Crystal & Symmetry & Method & Volume per atom [Å^3/atom] & expt. \\
\hline
K2NiF4-type MnSr2O4 & - & r2SCAN+U & 12.8 & volume = 12.80 Å³/atom (diffraction) \\
In5Rh3Y2 & Cmc21, orthorhombic & r2SCAN+rVV10 & 20.7 & - \\
WLuO4 & P2/c, monoclinic & r2SCAN+U & 11.8 & - \\
Ta2Ti2C3 & C2/m, monoclinic & r2SCAN & 12.0 & - \\
PbPrNa & Pnma, orthorhombic & r2SCAN & 30.8 & - \\
PtTl2 & I4/mcm & r2SCAN & 22.6 & volume = 21.58 Å³/atom (diffraction) \\
Y2SiTe & R-3m, rhombohedral & HSE06 & 27.3 & - \\
AlInCu2S4 & I-4, tetragonal & r2SCAN & 19.7 & - \\
ordered Ga0.5Al0.5Sb & P-4m2, tetragonal & r2SCAN+rVV10 & 28.9 & - \\
AlFe2B2 & Cmmm, orthorhombic & r2SCAN & 9.1 & volume = 9.28 Å³/atom (diffraction) \\
ternary skutterudite Ge3Ir2Se3 & R-3, rhombohedral & r2SCAN & 19.9 & - \\
SrCu2GeSe4 & Ama2 & r2SCAN+rVV10 & 23.4 & - \\
CdCa2Se3 & Cc, monoclinic & r2SCAN+rVV10 & 32.6 & - \\
Zn2CdTe3 & Cc, monoclinic & HSEsol & 29.8 & - \\
Os3ReSi4 & R3, rhombohedral & r2SCAN & 13.4 & - \\
Mn2YB6 & Immm, orthorhombic & r2SCAN & 9.1 & - \\
Rb2BaOsO6 & C2/m & r2SCAN & 17.6 & - \\
Rh4Ni5 & I4/mmm, tetragonal & LDA & 11.6 & - \\
AgCa & Cmcm, orthorhombic & optB86b-vdW & 26.0 & volume = 27.22 Å³/atom (diffraction) \\
InTaO3 & C2/m & r2SCAN+rVV10 & 16.3 & - \\
SnCa2O4 & Pbam, orthorhombic & r2SCAN & 13.0 & volume = 13.02 Å³/atom (diffraction) \\
GaY3O & Cmcm, orthorhombic & r2SCAN & 21.1 & - \\
Sm-type Li & - & rev-vdW-DF2 & 20.2 & volume = 21.06 Å³/atom (20 K, diffraction) \\
Sn6NiPr2 & Amm2, orthorhombic & r2SCAN & 26.1 & - \\
Al4ZnSr3 & Pmmn, orthorhombic & r2SCAN & 28.1 & - \\
BiSbTe2S & R3m, rhombohedral & HSE06+D3 & 28.6 & - \\
ScTi2Cu4 & I4/mmm & r2SCAN & 14.4 & - \\
Zr2Ca3O7 & I4/mmm, tetragonal & r2SCAN & 14.1 & - \\
cubic Laves phase Co2Nb & - & r2SCAN & 13.0 & volume = 12.95 Å³/atom (diffraction) \\
Fe7Sc3B2 & R-3m, rhombohedral & r2SCAN & 12.7 & - \\
MnSrCl4 & I41/a, tetragonal & r2SCAN+U+rVV10 & 25.9 & - \\
VCuAgO4 & Pnma, orthorhombic & r2SCAN & 11.9 & - \\